Simulation summary

HfSe(11$\bar{2}$0) (space group P$\bar{6}$m2), 8.7 Å thick film by LDA → calculated band gap E$_g$ 0.00 eV
CsCl-type VMn(110), 6.0 Å thick film by LDA (remark: doubtful) → calculated band gap E$_g$ 0.00 eV
Cs4NF (space group C2/m), (010) surface, 4.5 Å film by PBE → calculated band gap E$_g$ 0.00 eV
SiO$_2$ (space group I$\bar{4}$) by PBE0@PBE → calculated band gap E$_g$ 8.21 eV; vs experimental value: SiO2 (P3221): optical gap = 8.5 eV (the onset of absorption, not the exciton's peak, at 80 K, by optical absorption, on a single crystal)
HfTa$_3$(010) (space group Cmmm), 11.8 Å thick film by LDA → calculated band gap E$_g$ 0.00 eV
Lu (space group P63/mmc), (0001) surface, 16.1 Å film by r²SCAN+D3(BJ) → calculated band gap E$_g$ 0.00 eV; vs experimental value: bulk Lu (P63/mmc): band gap = 0 eV (a metal, no gap)
Sn$_3$S$_2$Se$_4$ (space group Cm) by PBE+rVV10L → calculated band gap E$_g$ 0.72 eV
ordered In$_{0.5}$Ga$_{0.5}$S(100) (space group Pmn2$_1$), 7.6 Å thick film by PBE → calculated band gap E$_g$ 1.07 eV
YScF$_6$ (space group Fm$\bar{3}$m) by LDA → calculated band gap E$_g$ 6.55 eV
Pt$_3$In$_2$ (space group P6$_3$/mmc) by r²SCAN → calculated band gap E$_g$ 0.00 eV; vs experimental value: band gap = 0 eV (a metal, no gap)
ordered Al$_{0.75}$Ga$_{0.25}$N (space group P6$_3$mc) by PBE → calculated band gap E$_g$ 3.65 eV; vs experimental value: Al0.75Ga0.25N (alloy, P63mc): band gap = 5.2 eV (film, doped, 295 K, photoluminescence)
MoTaGe2Si2 (space group #12), (100) face, 8.1 Å film by PBEsol → calculated band gap E$_g$ 0.00 eV
ZrSiSe(101) (space group P4/nmm), 13.2 Å thick film by WC → calculated band gap E$_g$ 0.00 eV
CdSb$_2$(100) (space group Pna2$_1$), 5.7 Å thick film by PBE+D3(BJ) → calculated band gap E$_g$ 1.12 eV
trigonal LiNbO$_3$(11$\bar{2}$0), 5.2 Å thick film by PBE → calculated band gap E$_g$ 3.34 eV; vs experimental value: bulk LiNbO3 (R3c): optical gap = 3.8 eV (single crystal, onset of fundamental absorption, approximate)
In$_3$Ga$_2$AlAs$_6$ (space group P3m1) by PBEsol → calculated band gap E$_g$ 0.00 eV
PtRu$_2$GaAl$_2$(100) (space group Cmmm), 4.2 Å thick film by r²SCAN+rVV10+SOC → calculated band gap E$_g$ 0.00 eV
BiSbTe$_3$ (space group C2/m), two-dimensional crystal, 1L nanosheet by PBE+D3(BJ) → calculated band gap E$_g$ 0.85 eV
PtAl$_4$(110) (space group I4/m), 13.1 Å thick film by PBEsol → calculated band gap E$_g$ 0.00 eV
ordered Cd$_{0.5}$Mg$_{0.5}$Te(11$\bar{2}$0) (space group P3m1), 9.1 Å thick film by HSE06@PBE → calculated band gap E$_g$ 2.82 eV
MoReS$_4$ (space group Pmma), two-dimensional crystal, 1L nanosheet by PBE → calculated band gap E$_g$ 0.00 eV
InGaO$_3$(0001) (space group R$\bar{3}$), 4.8 Å thick film by PBE0@PBE → calculated band gap E$_g$ 3.49 eV; vs experimental value: bulk InGaO3 (β-Ga2O3 type, C2/m): band gap = 3.3 eV (approximate)
EuGe2-type CaSi2 (space group P-3m1) by r²SCAN → calculated band gap E$_g$ 0.00 eV; vs experimental value: CaSi2 (3-layer polytype, R-3m): band gap = 0 eV (metallic, no gap)
CdGeP$_2$ chalcopyrite by r²SCAN → calculated band gap E$_g$ 1.24 eV; vs experimental value: band gap = 1.8 eV (0 K)
AlBN$_2$(010) (space group Cm), 4.1 Å thick film by HSE06@PBE → calculated band gap E$_g$ 2.59 eV
ordered Ga$_{0.5}$Al$_{0.5}$N (space group P4/mmm) by LDA → calculated band gap E$_g$ 0.82 eV
ordered In$_{0.5}$Ga$_{0.5}$Se (space group P$\bar{3}$m1), two-dimensional crystal, 3-layer slab by PBE+D3(BJ) → calculated band gap E$_g$ 0.89 eV
ThGaSi (space group I$\bar{4}$m2) by r²SCAN+D3(BJ)-ATM → calculated band gap E$_g$ 0.00 eV
Bi$_3$SbTe$_6$ (space group Cm), two-dimensional crystal, 1L nanosheet by HSE06@PBE → calculated band gap E$_g$ 1.37 eV
Ru$_3$Ir (space group Pm$\bar{3}$m) by PBE+SOC → calculated band gap E$_g$ 0.00 eV
tetragonal NaNbO$_3$ (space group P4/mbm) by PBEsol → calculated band gap E$_g$ 1.66 eV; vs experimental value: NaNbO3 (perovskite, Pbcm): band gap = 3.3 eV
Zn$_4$S$_2$SeTe(010) (space group Cm), 8.1 Å thick film by LDA → calculated band gap E$_g$ 1.93 eV